hexagonal InN / TPSS (remark: without LO-TO splitting) / highest-frequency Γ mode without LO–TO splitting 550 cm^-1 [measured: InN (F-43m): highest zone-centre phonon = 457 cm⁻¹ (film, Raman scattering)]
quartz (SiO2) [P3221], +1% equibiaxial strain in (0001) / PET-OMAD-S (machine-learned potential) (remark: without LO-TO splitting) / highest-frequency Γ mode without LO–TO splitting 1126 cm^-1 [measured: unstrained SiO2 (P3221): highest zone-centre phonon = 1157 cm⁻¹ (1.5 K, infrared reflectivity fit)]
L10 VIr [P4/mmm], +1.5% equibiaxial strain in (001) / DFT-PBE (remark: without LO-TO splitting) / highest-frequency Γ mode without LO–TO splitting 223 cm^-1
MgZn2HgSe4 [Pmm2], +1% biaxial (001) strain at constant perpendicular cell length / DFT-PBE (remark: without LO-TO splitting) / highest-frequency Γ mode without LO–TO splitting 283 cm^-1
ThSi [P63/mmc] / PET-OMat-S (machine-learned potential) (remark: without LO-TO splitting) / highest-frequency Γ mode without LO–TO splitting 250 cm^-1
Sn4S7Se [R3m] / PET-MAD-S 1.6 (machine-learned potential) (remark: without LO-TO splitting) / highest-frequency Γ mode without LO–TO splitting 321 cm^-1
AlPO4 [I-4], -2% equibiaxial strain in (001) / DFT-r2SCAN (remark: without LO-TO splitting) / highest-frequency Γ mode without LO–TO splitting 1108 cm^-1
zinc-blende BeO, -1.6% equibiaxial strain in (111) / DFT-PBE (remark: without LO-TO splitting) / highest-frequency Γ mode without LO–TO splitting 736 cm^-1 [measured: unstrained BeO (bromellite, P63mc): highest zone-centre phonon = 1097 cm⁻¹ (Raman)]
In3GaP4 [P-43m], -3.6% uniaxial strain along [110] / DFT-PBEsol (remark: without LO-TO splitting) / highest-frequency Γ mode without LO–TO splitting 339 cm^-1
CdZnSe2 [R3m] / DFT-PBEsol (remark: without LO-TO splitting) / highest-frequency Γ mode without LO–TO splitting 212 cm^-1
Zr2VW3 [Cmmm] / SevenNet-0 (machine-learned potential) (remark: without LO-TO splitting) / highest-frequency Γ mode without LO–TO splitting 296 cm^-1
Cs2Pb2F3Br3 [Pmm2] / SevenNet-l3i5 (machine-learned potential) (remark: without LO-TO splitting) / highest-frequency Γ mode without LO–TO splitting 343 cm^-1
SrCN2 [R-3m] / PET-OMat-S (machine-learned potential) (remark: without LO-TO splitting) / highest-frequency Γ mode without LO–TO splitting 602 cm^-1
SnGe2SiO8 [P2] / SevenNet-l3i5 (machine-learned potential) (remark: without LO-TO splitting) / highest-frequency Γ mode without LO–TO splitting 773 cm^-1
PtGa4 [Ccce] / PET-MAD-S 1.6 (machine-learned potential) (remark: doubtful: it relaxed to a cell whose proportions differ from the given one's by over 8%; without LO-TO splitting) / highest-frequency Γ mode without LO–TO splitting 242 cm^-1
Li2PdAl [F-43m] / PET-MAD-S 1.6 (machine-learned potential) (remark: without LO-TO splitting) / highest-frequency Γ mode without LO–TO splitting 434 cm^-1
Al2AsSb [P3m1], -3% biaxial (0001) strain at constant perpendicular cell length / PET-OMat-S (machine-learned potential) (remark: without LO-TO splitting) / highest-frequency Γ mode without LO–TO splitting 367 cm^-1
wurtzite GaAs [P63mc], -2.4% uniaxial strain along [1-100], other dimensions held / SevenNet-0 (machine-learned potential) (remark: without LO-TO splitting) / highest-frequency Γ mode without LO–TO splitting 226 cm^-1 [measured: GaAs (P63mc): highest zone-centre phonon = 267 cm⁻¹ (nanostructure, Raman scattering at room temperature)]
K2Ag2SeTe [P4mm], +2.4% uniaxial strain along [001] / DFT-PBEsol (remark: without LO-TO splitting) / highest-frequency Γ mode without LO–TO splitting 142 cm^-1
TaNbP2 [R-3m] / PET-OMAD-S (machine-learned potential) (remark: without LO-TO splitting) / highest-frequency Γ mode without LO–TO splitting 383 cm^-1
Zr4CoIr3Sb4 [P-43m] / DFT (LDA) (remark: without LO-TO splitting) / highest-frequency Γ mode without LO–TO splitting 253 cm^-1
GaAlSbBi [P3m1], +1.5% biaxial (0001) strain at constant perpendicular cell length / DFT-PBE (remark: without LO-TO splitting) / highest-frequency Γ mode without LO–TO splitting 291 cm^-1
Sc3AlGaN5 [Imm2], +2.25% equibiaxial strain in (010) / DFT-PBE (remark: without LO-TO splitting) / highest-frequency Γ mode without LO–TO splitting 620 cm^-1
β-Sn3N4 [P63/m] / PET-MAD-S 1.6 (machine-learned potential) (remark: without LO-TO splitting) / highest-frequency Γ mode without LO–TO splitting 755 cm^-1